Computed values

According to r2SCAN+D3(BJ), InTe in R3m has a computed lowest direct bandgap of 0.604 eV. Measurements on InTe (tetragonal TlSe-type, I4/mcm) find a band gap of 0.4 eV (77 K, scanning tunnelling spectroscopy).
According to optB86b-vdW, In4SeS3 in #6 has a computed VBM–CBM gap of 0.70 eV.
According to PBE+D3(BJ), a 2D sheet of CdI2-type MgBr2 (4 layers thick) has a cleavage energy of 0.21 J m-2.
At the DFT-PBEsol level, Cd5Be in #155 (remark: doubtful: the cell and its end members may not have kept one structure) shows a ΔE_mix vs. P63/mmc Be and P63/mmc Cd of 225.9 meV atom⁻¹.
According to DFT-PBEsol, the (100) TaNb surface in #65 (film thickness 4.9 Å) has a DOS within ~0.2 eV of E_F of 0.861 states/eV per atom.
According to SevenNet-l3i5 (machine-learned potential), the (100) surface of TiW in Cmmm (7.9 Å film) has a surface energy σ of 2.82 J m-2.
According to DFT (r2SCAN), rutile GeO2 in #136 has an a of 4.414 Å, a unit-cell parameter c of 2.878 Å, a volumetric mass density of 6.197 g/cm³, a mean nearest-neighbour distance of 1.881 Å and a minimum interatomic distance of 1.881 Å. In experiments on it, a = 4.396 Å (298 K, X-ray powder diffraction) and the density is 6.24 g/cm³ (tetragonal).
According to DFT-PBEsol, a neutral Ir interstitial in Ir2Pb2O7 in Fd-3m (44-atom cell) has a maximum host-atom displacement of 0.962 Å.
According to DFT-PBE, the (11-20) Ga2SiTe surface in #156 (film thickness 6.2 Å) has a mean nearest-neighbour distance of 2.512 Å, a slab thickness between the outermost nuclei of 4.817 Å and a minimum interatomic distance of 2.406 Å.
According to MACE-MPA-0+D3(BJ) (machine-learned potential), the (100) surface of Sr2HfZrO6 in I4/m (8.7 Å film) has a surface energy σ of 1.45 J m-2.
At the DFT (LDA) level, the (110) NbHfC2 surface in #123 (film thickness 4.6 Å) (remark: doubtful: it includes the strain energy of another functional's geometry) shows a surface energy σ of 2.15 J m-2.
At the AM05 level, the (100) NiPtGeSi surface in #4 (film thickness 14.6 Å) shows a DOS within ~0.2 eV of E_F of 0.445 states/eV per atom.
At the DFT (LDA) level, a 2D sheet of PbTaPCl in #156 (1 ML) (remark: doubtful) shows a WF of 4.16 eV.
According to DFT (LDA), Ag2Cd2AsPO8 in #38 has an average electron effective mass of 0.31 m_e.
According to PET-OMat-S (machine-learned potential), a neutral Cs vacancy in Cs2CuF6 in Fm-3m (36-atom cell, from the pure elements) has a ΔE_f of 6.23 eV.
According to PET-MAD-S 1.6 (machine-learned potential), the (11-20) surface of δ-WN in P-6m2 (5.7 Å film) has a surface energy σ of 1.91 J m-2.